DFT results

When InGaAlP3 (space group Cm) (+0.8% biaxial strain in the (100) plane) is calculated with GFN1-xTB (tight binding), the volume is 23.3 Å³/atom.
When orthorhombic CuBS₂ (space group Amm2) is calculated with rev-vdW-DF2, the volume is 15.7 Å³/atom.
When tetragonal Ta-Co-Al compound TaCo₂Al (space group P4/mmm) is calculated with EAM (force field) (remark: doubtful: it relaxed to a cell whose proportions differ from the given one's by over 8%), the volume is 14.1 Å³/atom.
We ran DFT-PBEsol on B2 RhAl (space group Pm-3m) and found that its volume is 13.1 Å³/atom.
When Ta2NbN3 (space group P-6) (+1% biaxial strain in the (10-10) plane) is calculated with PET-MAD-S 1.6 (machine-learned potential), the volume is 11.6 Å³/atom.
When Ti2SiGe (space group Pmmm) is calculated with DFT-PBEsol, the volume is 14.9 Å³/atom.
We ran DFT-r2SCAN on tetragonal Cs₂PbBrI₅ (space group I4mm) and found that its volume is 45.5 Å³/atom.
When unstrained MnSi (P213) is measured, the volume is 11.82 Å³/atom (diffraction). When B20 MnSi (space group P2₁3) (uniaxial [111] strain of -0.8%) is calculated with PET-OMat-S (machine-learned potential), the volume is 11.5 Å³/atom.
We ran AM05 on monoclinic SiGe₅P₈ (space group Pm) (external pressure of 2 GPa) and found that its volume is 21.6 Å³/atom.
We ran PET-OMat-S (machine-learned potential) on MnCoPt4Al2 (space group R-3m) (at 10 GPa) and found that its volume is 13.7 Å³/atom.
When SnSSe (space group P63mc) is calculated with PBE+D3(BJ), the volume is 22.9 Å³/atom.
We ran GFN1-xTB (tight binding) on orthorhombic In₃P₂As (space group Pmm2) (ε_biax = -1% in the (001) plane) and found that its volume is 26.8 Å³/atom.